Formula, Space group, System, Functional, Remark, Result, measured
orthorhombic GaB3N2P2, #25, -, LDA, -, directionally averaged hole effective mass (harmonic mean) 0.342 m_e, -
tetragonal GeSiO4, #82, (110)-plane biaxial strain: -1.2%, PBE, doubtful, directionally averaged hole effective mass (harmonic mean) 4.828 m_e, -
rhombohedral ScBiO3, #161, -, HSEsol, -, computed VBM–CBM gap 4.2 eV, -
cubic Zn3Sb2, #224, at 3 gigapascals, SevenNet-0 (machine-learned potential), -, volume per atom 25 Å³ per atom, -
PbSnAsF, Amm2, -, LDA, doubtful; without LO-TO splitting, highest Γ-point phonon frequency 187 cm^-1, -
antiperovskite GaCr3N, -, -, PBEsol, -, density of states within about 0.2 eV of the Fermi energy 1.002 states/eV per atom, -
rhombohedral HgCsAs3O6, #146, (0001)-plane biaxial strain: +1%, r2SCAN, -, directionally averaged hole effective mass (harmonic mean) 0.935 m_e; strain energy 0.369 meV atom⁻¹; mean in-plane normal stress in the tension-positive convention 0.511 GPa, -
trigonal MnMgTe2, #156, -, rSCAN, not the ground state, magnetic moment 1.2 μ_B/atom, -
orthorhombic PdNi2TaTi2Ge3, #38, (001)-plane biaxial strain: -0.75%, PBEsol, -, cell length a 3.681 Å; lattice parameter b 10.65 Å; c 6.470 Å; density ρ 9.406 g/cm^3; mean distance to the closest neighbouring atom 2.445 Å; shortest Ta–X distance (X in the first shell) 2.587 Å, -
hexagonal Y4As2O3, #187, -, r2SCAN, -, computed VBM–CBM gap 0.0 eV, -
tetragonal CaRb2H4, #139, "under biaxial strain of -3% in the (110) plane, other dimensions fixed", r2SCAN, without LO-TO splitting, highest Γ-point phonon frequency 1248 cm^-1, -
rhombohedral NaRbO8Br2, #160, -, LDA, -, volume per atom 18 Å³ per atom, -
rhombohedral Fe2BiAlO6, #146, at 3 gigapascals, PBE, -, largest on-site spin moment 3.514 μB, -
rhombohedral ZrSrO3, #160, -, PBE, -, density ρ 5.193 g/cm^3; mean distance to the closest neighbouring atom 2.182 Å; cell length a 5.882 Å; c 7.263 Å; minimum distance from Zr to any other atom 2.050 Å, ZrSrO3 (Pnma): density 5.48 g/cm³
BiTaSe4, Cmmm, -, MACE-MPA-0 (machine-learned potential), -, frequency of the lowest Γ-point optical mode (negative values denote imaginary frequencies) -59.86 cm^-1, -
Ga2AlN3, P3m1, -, PW91, -, directionally averaged hole effective mass (harmonic mean) 0.463 m_e, -
monoclinic SnAg2CSiO7, #11, -, r2SCAN, doubtful: it includes the strain energy of another functional's geometry, E_form -1.6 eV atom⁻¹, -
HfNbN2, Cm, -1% biaxial strain in the (001) plane, r2SCAN, -, density of states within about 0.4 eV of the Fermi energy 0.293 states/eV per atom; strain energy 2.026 meV atom⁻¹; mean in-plane normal stress in the tension-positive convention -4.336 GPa, -
wurtzite AlP, -, -, AM05, -, conduction-band effective mass 0.32 m_e, -
orthorhombic SbB7N8, #44, -, PET-OMAD-S (machine-learned potential), doubtful: it includes the strain energy of another functional's geometry, E_form -0.4 eV atom⁻¹, -
monoclinic GeSiN2O, #8, uniaxial strain ε = -1.5% along [100], PBE, -, maximum distance from N to its first-shell neighbors 1.851 Å; average lateral strain 0.256 %, -
B2 AgMg, -, -, PBE, -, volume per atom 18 Å³ per atom, volume 16.85 Å³/atom (diffraction)
orthorhombic AgPtTa3W3, #47, -, PBEsol, -, frequency of the lowest Γ-point optical mode (negative values denote imaginary frequencies) 52.24 cm^-1, -
tetragonal ZrHfO4, #115, (100)-plane biaxial strain: +1.5%, r2SCAN, -, c 5.294 Å; density ρ 8.101 g/cm^3; mean distance to the closest neighbouring atom 2.060 Å; shortest Zr–X distance (X in the first shell) 2.054 Å; maximum distance from Zr to its first-shell neighbors 2.081 Å; (100) out-of-plane strain -1.164 %, -